Calculated properties

Crystal, Symmetry, measured, Theory, Cell volume per atom [Å³/atom]
strontium hydride iodide (SrHI), P4/nmm, volume = 26.91 Å³/atom (diffraction), r2SCAN, 27